Computed values

| Crystal | Space group | Case | Method | Remark | Result | measured |
|---|---|---|---|---|---|---|
| B2 GaNi | - | - | r2SCAN, from the optical spectrum | - | plasma frequency of the conduction electrons 7.40 eV | - |
| B₃AsSe₆ | P31m | - | DFT (r2SCAN) | - | calculated Kane energy at the minimum direct band gap 0.06 eV | - |
| Au₂MgLi | Fm3̄m | - | r2SCAN, from the optical spectrum | - | plasma frequency of the conduction electrons 8.37 eV | - |
| BePbSiO₄ | Cm | - | DFT (r2SCAN) | - | electronic contribution to the dielectric constant from r2SCAN 3.56 | - |
| ScTiRuB2 | Pmc21 | - | DFT-PBEsol | - | mass density 6.22 g/cm3; density of states at the Fermi level 0.26 per eV per atom | - |
| AlBeRe₂Si₂ | Amm2 | - | DFT (r2SCAN) | - | formation energy per atom -0.3 eV/atom | - |
| LiBr3·H2O | Cm | - | hybrid DFT (HSE06) | - | calculated smallest valence-to-conduction band separation at the same k-point 3.11 eV | - |
| La2HgO2Se2 | P42/nmc | - | DFT (r2SCAN) | without LO-TO splitting | highest-frequency Γ mode without LO–TO splitting 530 cm^-1 | - |
| AgKTe₂ | P4/mbm | - | r2SCAN+rVV10 | - | net magnetic moment μ 0.0 μB per atom | - |
| CaNiPF | P4/nmm | - | DFT (r2SCAN) | - | formation energy per atom -2.1 eV/atom | - |
| IrPtB | P-3m1 | - | DFT (r2SCAN) | - | net magnetic moment μ 0.0 μB per atom | - |
| RuNiNa₂As₂ | P4̄m2 | - | DFT (r2SCAN) | - | V/N 18 Å^3/atom | - |
| AgYTe₂ | P3m1 | - | DFT (r2SCAN) | - | electron effective mass 0.72 m_0 | - |
| Pt₂NaSe₃ | P6₃mc | - | hybrid DFT (HSE06) | - | formation energy per atom -0.7 eV/atom | - |
| BiAuCa | P6₃mc | - | DFT (r2SCAN) | - | net magnetic moment μ 0.0 μB per atom | - |
| Na₇H₂P₃O₁₂ | Pmn2₁ | - | DFT (r2SCAN) | - | mass density 2.43 g/cm3; energy above the convex hull of competing phases 43 meV atom⁻¹; crystal binding energy relative to isolated atoms 4.55 eV/atom | - |
| CuMgLaP₂ | P3m1 | - | DFT (r2SCAN) | - | net magnetic moment μ 0.0 μB per atom | - |
| AgCs₅Cl₄ | P4/mmm | - | DFT (r2SCAN) | - | V/N 37 Å^3/atom | - |
| PaGeS | P4/nmm | - | DFT (r2SCAN) | - | formation energy per atom -1.3 eV/atom | - |
| BiTlCs₂Cl₆ | Fm3̄m | - | r2SCAN+rVV10 | - | V/N 36 Å^3/atom | - |
| HfTl₄Se₄ | P4̄3m | - | r2SCAN+rVV10 | - | formation energy per atom -0.7 eV/atom | - |
| GaSCl | Pnma | - | r2SCAN+rVV10 | - | maximum zone-center phonon frequency without the nonanalytic correction 431 cm^-1; position of the strongest Raman peak 335 cm^-1; absolute Raman efficiency of the dominant line at wavenumbers greater than 50 cm⁻¹ 691.9 10⁻⁹ per cm and steradian; total Raman efficiency S_tot for shifts above 50 cm⁻¹ without LO lines 1601.5 10⁻⁹ per cm and steradian; integrated intensity of the strongest Raman peak relative to the total above 50 cm⁻¹ (LO modes excluded) 43 % | - |
| AlYSi | P6₃/mmc | - | DFT (r2SCAN) | - | mass density 3.95 g/cm3; energy above the convex hull of competing phases 32 meV atom⁻¹; crystal binding energy relative to isolated atoms 4.76 eV/atom; density of states at the Fermi level 0.17 per eV per atom | - |
| H2O | Cmc21 | - | DFT (r2SCAN) | - | largest squared coupling factor of the longitudinal thickness mode 12.7 %; largest d_33 over all crystal orientations 11.7 pC/N; maximum longitudinal piezoelectric constant e_33 0.29 C m⁻²; maximum e31,f 0.06 C m⁻²; maximum longitudinal piezoelectric voltage coefficient 389.9 mV m/N; largest ratio of the squared effective piezoelectric coefficient e31,f to the absolute permittivity 0.1 GPa | - |
| NbNS | Pmmn | - | r2SCAN+D4 | - | mass density 4.41 g/cm3 | - |
| AlCuMg | F4̄3m | wavelength: 250, thickness: 10 | DFT-PBEsol | - | color coordinate b* -11; CIELAB chroma C*_ab 42; flat-surface solar absorptance 20 %; visible light transmittance of a 10 nm thick film 56 %; bandwidth of hyperbolic dispersion 0.00 eV | - |
| GaIr₂Lu₂ | Immm | - | r2SCAN+rVV10 | - | maximum directional plasma frequency ω_p,max 5.42 eV; plasma frequency spread Δω_p (max − min) 2.45 eV | - |
| Zn₂P₃Cl | C2/c | - | DFT (r2SCAN) | - | electronic contribution to the dielectric constant from r2SCAN 7.73 | - |
| LiIrS2 | R-3m | - | DFT (r2SCAN) | - | mass density 6.78 g/cm3; energy above the convex hull of competing phases 63 meV atom⁻¹; crystal binding energy relative to isolated atoms 4.48 eV/atom | - |
| Ca2P2S6 | P21/c | - | r2SCAN with independent particles and HSE06's gap, at long wavelengths | - | independent-particle birefringence Δn in the long-wavelength limit 0.064; index of refraction n(λ → ∞) at the independent-particle level 2.27 | - |
| LiBO2 | P21/c | - | hybrid DFT (HSE06) | - | calculated smallest valence-to-conduction band separation at the same k-point 7.46 eV | optical gap = 7.56 eV (vacuum-UV transmission cutoff) |
| Zn₄RbAs₃ | P4/mmm | - | HSE06 with spin-orbit coupling | - | E_g^dir − E_g (HSE06+SOC) 0.00 eV; valence-band-edge valley splitting calculated with HSE06 0.000 meV | - |